When the cubic zinc selenide (110) surface (8.0 Å film) is calculated with PBE+D3, the calculated band-gap energy is 2.1 eV. Measurements on bulk ZnSe (F-43m) find a band gap of 2.58 eV (298 K, direct).
We ran PBEsol on CoRuSi4 [P4/mmm] and found that its calculated band-gap energy is 0.0 eV.
When a 2D sheet of beta-gallium(II) sulfide (2 layers) is calculated with LDA, the calculated band-gap energy is 2.0 eV. As measured, GaS (hexagonal layered, P63/mmc) has an optical gap of 3.02 eV (few layers, film, 2 layers, UV-visible absorption spectroscopy).
We ran PBE+rVV10L on HfSSe [P2₁/m] and found that its calculated band-gap energy is 0.7 eV.
When the tetragonal indium monotelluride (101) surface (5.5 Å film) is calculated with PBE, the calculated band-gap energy is 0.4 eV. As measured, bulk InTe (tetragonal TlSe-type, I4/mcm) has a band gap of 0.4 eV (77 K, scanning tunnelling spectroscopy).
We ran r2SCAN on the Ga₂AlP₃ (100) surface [I4̄m2] (3.9 Å film) and found that its calculated band-gap energy is 2.3 eV.
We ran HSE06@PBE on α-Ga2O3 [R-3c] and found that its calculated band-gap energy is 4.5 eV. Measurements on it find a band gap of 5.1 eV (α, corundum).
We ran HSE06@PBE on CuAu-type InGaP₂ and found that its calculated band-gap energy is 1.7 eV. In the lab, InGaP2 (alloy, F-43m) shows a band gap of 1.9 eV (295 K).
We ran PBEsol on the (11-20) surface of InGaO3 [R3c] (10.5 Å film) and found that its calculated band-gap energy is 1.4 eV. In experiments on bulk InGaO3 (β-Ga2O3 type, C2/m), the band gap is 3.3 eV (approximate).
We ran PBE on the (001) surface of PbSeO3 [P21/m] (6.4 Å film) and found that its calculated band-gap energy is 3.7 eV. In the lab, bulk PbSeO3 (P21/m) shows a band gap of 3.17 eV.
When Au₂Cu₂In₃Sn [P3m1] is calculated with PBEsol, the calculated band-gap energy is 0.0 eV.
When Li₄SO [P4/mmm] is calculated with HSE06@PBE, the calculated band-gap energy is 3.8 eV.
We ran optB86b-vdW on V3Sb2 [R-3m] and found that its calculated band-gap energy is 0.0 eV. As measured, V3Sb2 (R-3m) has a band gap of 0 eV (a metal, no gap).
When the (001) surface of rock-salt CsCl [Fm-3m] (13.8 Å film) is calculated with r2SCAN+D3(BJ), the calculated band-gap energy is 5.5 eV. Experimentally, bulk CsCl (Pm-3m) has a band gap of 8.3 eV.
We ran PBE on the Co₄SiGe₃ (010) surface [Cm] (5.5 Å film) and found that its calculated band-gap energy is 0.0 eV.
We ran PBE on CdBiO₂Br [P2₁/m] and found that its calculated band-gap energy is 2.6 eV. Experimentally, CdBiO2Br (alloy, I4/mmm) has a band gap of 2.76 eV (nanostructure, diffuse reflectance).
When the Sc₂AlN₃ (100) surface [C2/m] (4.6 Å film) is calculated with PBEsol, the calculated band-gap energy is 0.0 eV.
When zirconium tetrachloride (ZrCl₄) [P2/c] is calculated with r2SCAN, the calculated band-gap energy is 4.0 eV.
We ran LDA on HfVSe4 [P2/m] and found that its calculated band-gap energy is 0.0 eV.
We ran HSE06@PBE on a 2D sheet of HfSn₃Se₈ [P3̄m1] (3 layers) and found that its calculated band-gap energy is 0.8 eV.
We ran PBE+D3(BJ) on Sb₄SeS₃I₄ [Pm] and found that its calculated band-gap energy is 1.4 eV.
We ran r2SCAN on Al₄Sb₃Bi [Pmm2] and found that its calculated band-gap energy is 1.3 eV.
When SrCu₂O₂ [I4₁/amd] is calculated with r2SCAN, the calculated band-gap energy is 2.1 eV. As measured, SrCu2O2 (I41/amd) has an optical gap of 3.3 eV (tetragonal, direct, approximate).
When the NiAs-type scandium monotelluride (101̄0) surface [P6₃/mmc] (3.5 Å film) is calculated with PBEsol, the calculated band-gap energy is 0.0 eV.